PBE run on ordered Sn₀.₇₅Si₀.₂₅O₂ (Cmmm), +2% uniaxial strain along [001] finished: harmonic average of the effective mass of holes over crystal directions = 1.601 m_e, strain energy E_s = 4.359 meV atom⁻¹, uniaxial stress σ (positive in tension) = 6.194 GPa
PBE+D3(BJ) run on InGaAlSb₃ (Cc) (remark: doubtful: it includes the strain energy of another functional's geometry) finished: total energy minus that of the Cm configuration in which 71% of pairs are unlike = -1.356 meV atom⁻¹
LDA run on ordered Cd₀.₂₅Zn₀.₇₅Te (P3m1) finished: harmonic average of the effective mass of holes over crystal directions = 0.205 m_e
r2SCAN run on 6R-calcium disilicide (R3̄m) finished: a-axis lattice constant = 3.867 Å, c-axis lattice parameter = 30.39 Å, crystallographic density D_x = 2.436 g/cc, mean NN distance = 2.607 Å [measured: a = 3.89, c = 30.53 Å (C12), density 2.5 g/cm³ (298 K)]
PBEsol run on ordered PbZr₀.₅Ti₀.₅O₃ (P4mm), -2% biaxial strain in the (100) plane finished: c-axis lattice parameter = 4.179 Å, crystallographic density D_x = 8.179 g/cc, mean NN distance = 2.036 Å, shortest bond length from Zr to its first coordination sphere = 1.982 Å, longest Zr bond length in the first coordination shell = 2.197 Å, (100) out-of-plane strain = 1.427 %
PBEsol run on AgAl (P-6m2) finished: formation energy per atom = -0.08 eV per atom
MACE-MPA-0 (machine-learned potential) run on copper gallium diselenide (P6₃/mmc), +1.5% biaxial strain in the (0001) plane finished: atomic volume = 24.0 Å3/atom [measured: unstrained CuGaSe2 (I-42d): volume 21.76 Å³/atom (293 K, diffraction)]
rev-vdW-DF2 run on InAlPBr (P4mm) finished: crystallographic density D_x = 4.049 g/cc, mean NN distance = 2.736 Å, a-axis lattice constant = 3.505 Å, c-axis lattice parameter = 8.436 Å, average of the 4 shortest interatomic distances from the Al site = 2.478 Å
HSE06@PBE run on Na₂SnAs₂ (Ibam) finished: theoretical VBM–CBM gap = 1.30 eV
PBE run on NaCl-type tin selenide finished: atomic volume = 27.7 Å3/atom [measured: volume 27.27 Å³/atom (diffraction)]
PBEsol run on Sr₃Al₂Sn₂ (Immm), +4.5% biaxial strain in the (001) plane finished: atomic volume = 33.0 Å3/atom [measured: unstrained Sr3Al2Sn2 (Immm): volume 31.21 Å³/atom (diffraction)]
MACE-MPA-0 (machine-learned potential) run on MgMnTi₄O₈ (F4̄3m) finished: atomic volume = 11.4 Å3/atom
PBE run on tantalum (Im3̄m) finished: atomic volume = 18.2 Å3/atom [measured: volume 18.06 Å³/atom (diffraction)]
MACE-MPA-0 (machine-learned potential) run on ScPb₂NbO₆ (Amm2), -1% biaxial strain in the (001) plane finished: strain energy E_s = 2.157 meV atom⁻¹, average in-plane stress (tensile positive) = -2.401 GPa
optB88-vdW run on rock-salt tantalum carbide (Fm3̄m) finished: density of electronic states g(E) within roughly 0.2 eV on either side of the Fermi level = 0.317 states/eV per atom, Fermi-surface average of v_F = 9.554 10⁵ m/s
PET-OMat-S (machine-learned potential) run on rutile titanium dioxide (P4₂/mnm), -1.5% biaxial strain in the (100) plane finished: atomic volume = 10.6 Å3/atom [measured: unstrained TiO2 (P42/mnm): volume 10.41 Å³/atom (diffraction)]
PBEsol run on MnZn₃ (P6₃/mmc) finished: density of electronic states g(E) within roughly 0.2 eV on either side of the Fermi level = 0.429 states/eV per atom, degree of spin polarisation around E_F = -18.33 %, highest spin moment of any atom = 3.023 Bohr magnetons [measured: MnZn3 (α): ordered moment 2.5 μB (for Mn, neutron diffraction)]
PBE run on Cd3STe2 (Cm), +1.2% biaxial strain in the (001) plane finished: strain energy E_s = 1.753 meV atom⁻¹, average in-plane stress (tensile positive) = 0.799 GPa
r2SCAN run on ordered Ge₀.₂₅Si₀.₇₅ (P4̄m2), +1.5% biaxial strain in the (100) plane finished: atomic volume = 21.2 Å3/atom
r2SCAN run on body-centered cubic niobium finished: atomic volume = 17.9 Å3/atom [measured: volume 17.98 Å³/atom (diffraction)]
MACE-MPA-0 (machine-learned potential) run on tausonite (strontium titanate) finished: atomic volume = 12.3 Å3/atom [measured: volume 11.91 Å³/atom (diffraction)]
PBEsol run on thallium hexachlorostannate (Fm3̄m), -1.2% biaxial strain in the (001) plane finished: atomic volume = 26.5 Å3/atom [measured: unstrained Tl2SnCl6 (Fm-3m): volume 27.53 Å³/atom (diffraction)]
LDA run on CdMg₂Bi₂ (P3̄m1) (remark: without LO-TO splitting) finished: highest-frequency Γ mode without LO–TO splitting = 215 cm^-1
optB86b-vdW run on hexagonal pentatantalum trisilicide (remark: doubtful: the average over energy may be far from the value at the Fermi level itself, and can even change the other way) finished: density of electronic states g(E) within roughly 0.4 eV on either side of the Fermi level = 0.621 states/eV per atom
revPBE+D3(BJ) run on MgSnO₂ (P2₁/m), +0.5% uniaxial strain along [010] finished: harmonic average of the effective mass of holes over crystal directions = 1.137 m_e, strain energy E_s = 0.041 meV atom⁻¹, uniaxial stress σ (positive in tension) = 0.281 GPa
SevenNet-l3i5 (machine-learned potential) run on Li₂InCl₅ (I4/m) finished: bulk elastic modulus = 20 GPa
r2SCAN run on Mg₂Cd₂CaZnS₆ (Cm) finished: total (electronic + ionic) dielectric constant = 7.7
PET-OMAD-S (machine-learned potential) run on TaNb4CN4 (P-6m2) finished: lowest zone-center optical phonon frequency (negative if imaginary) = 88.41 cm^-1
PBE+D3(BJ) run on Ge3S5Se (P3m1) finished: shear modulus (VRH average) = 23.19 GPa, Young's modulus (Voigt–Reuss–Hill average) = 58.27 GPa, elastic constant C11 = 136.5 GPa, elastic constant C12 = 48.10 GPa, elastic constant C13 = 13.44 GPa, elastic constant C33 = 32.88 GPa
PBEsol run on Ni2AuSb (Fm-3m) finished: density of electronic states g(E) within roughly 0.2 eV on either side of the Fermi level = 0.605 states/eV per atom, Fermi-surface average of v_F = 5.332 10⁵ m/s
PBEsol run on BaPbSn₂O₆ (P4/mmm) (remark: doubtful) finished: harmonic average of the effective mass of holes over crystal directions = 1.408 m_e
MACE-MPA-0 (machine-learned potential) run on ordered Hf₀.₅Zr₀.₅Sn₀.₅Si₀.₅Se₄ (Pmmm) finished: formation energy per atom = -0.62 eV per atom